Calculated properties

According to MACE-MPA-0 (machine-learned potential), Cu2Ag5In3 [Pm] (+1.5% biaxial strain in the (001) plane) has a cell volume per atom of 20 Å^3/atom. According to r²SCAN, orthorhombic V12AlSn3 [#47] (at 5 gigapascals) has a cell volume per atom of 14 Å^3/atom. At the PET-MAD-S 1.6 (machine-learned potential) level, trigonal TiNbAlC [#164] (biaxial ε∥ = +1.5%, (0001) plane) shows a cell volume per atom of 15 Å^3/atom. Experimentally, unstrained Na2Ge2Se5 (Cmcm) has a volume of 27.66 Å³/atom (diffraction). At the GGA-PBEsol level, orthorhombic Na2Ge2Se5 [#63] (-2.4% [010] uniaxial strain) shows a cell volume per atom of 27 Å^3/atom. In experiments on unstrained ZnS (F-43m), the volume is 20.51 Å³/atom (diffraction). According to Stillinger-Weber (force field), sphalerite (zinc(II) sulfide) (+1.5% [111] uniaxial strain) has a cell volume per atom of 20 Å^3/atom. At the PET-OMat-S (machine-learned potential) level, tetragonal WGeSi [#107] shows a cell volume per atom of 15 Å^3/atom. At the PBE+D3(BJ) level, orthorhombic CdPb2CuO4 [#25] (at 6 gigapascals) shows a cell volume per atom of 14 Å^3/atom. According to GFN1-xTB (tight binding), rhombohedral HfTi2V2N5 [#160] (biaxial ε∥ = -0.8%, (0001) plane) (remark: doubtful: it relaxed to a cell whose proportions differ from the given one's by over 8%) has a cell volume per atom of 9 Å^3/atom. According to PBE+D3(BJ), hexagonal AuAlTe2 [#187] has a cell volume per atom of 32 Å^3/atom. At the GGA-PBEsol level, trigonal CdZnSSe [#156] (at 4 gigapascals) shows a cell volume per atom of 22 Å^3/atom. At the GGA-PBEsol level, monoclinic PdZnP4 [#7] (-1% [001] uniaxial strain) shows a cell volume per atom of 17 Å^3/atom. At the GGA-PBEsol level, hexagonal Ti3Pt3GeSi2 [#189] (biaxial ε∥ = -1%, (0001) plane) shows a cell volume per atom of 15 Å^3/atom. According to PET-OMat-S (machine-learned potential), RhCo3 [P-6m2] has a cell volume per atom of 12 Å^3/atom. According to MACE-MPA-0 (machine-learned potential), monoclinic Fe7Co [#12] (-1.5% [001] uniaxial strain) has a cell volume per atom of 12 Å^3/atom. According to r²SCAN, Cu3Co [Fm-3m] (remark: not the ground state) has a cell volume per atom of 12 Å^3/atom. At the GGA-PBE level, TlGaBi2 [P4/mmm] (at 6 GPa) shows a cell volume per atom of 26 Å^3/atom.